Computed values

| Formula | Symmetry | System | Method | Total magnetic moment per atom [μ_B/atom] | measured |
|---|---|---|---|---|---|
| Pb2HfRuO6 | C2/m | - | DFT-PBE | 0.20 | - |
| Hg1 Mn1 S2 | P3m1, trigonal | using the CdMnS2 cell parameters | DFT-PBEsol | 1.25 | - |
| L10 PtMn | - | - | revTPSS | 0.00 | - |
| Mo1 Pd1 Si1 | F-43m, cubic | - | DFT-r2SCAN | 0.66 | - |
| C3 Cr2 Nb2 Si1 | P3m1, trigonal | biaxially strained by +1% in the (0001) plane, cell otherwise fixed | DFT (LDA) | 0.15 | - |
| Ag5 Fe1 Ge2 O8 | C2, monoclinic | - | DFT-r2SCAN | 0.31 | - |
| Co2 Pd1 | P-3m1, trigonal | +0.75% strain applied along the [0001] axis | DFT-PBE | 1.26 | - |
| antiperovskite Mn3GaC | - | - | r²SCAN+rVV10 | 1.92 | saturation moment per atom 0.852 μB (cubic perovskite, ferromagnetic cubic phase) |
| Mn4AuZn3 | P4/mmm | +0.5% uniaxial strain along [100] | DFT-PBE | 1.74 | - |
| Li3Mn2F7 | C2/c | - | DFT-r2SCAN | 0.00 | - |
| CrNbN2 | R-3m | - | DFT-HSE06 | 0.49 | - |
| Fe1 Mn1 Pd1 Pt1 | Cmmm, orthorhombic | - | DFT-r2SCAN | 1.94 | - |
| Co1 O3 Sb1 | R3, rhombohedral | - | PBE+U | 0.00 | - |
| La2ScRuO6 | Fm-3m | - | DFT-PBE | 0.10 | - |
| Cs2CuCl4 | I4/mmm | - | DFT-PBE | 0.09 | saturation moment per atom 0.1457 μB (along c, 2 K, magnetometry) |
| As1 Bi1 Ca1 Mn1 | I4/mmm, tetragonal | - | DFT-PBEsol | 0.00 | - |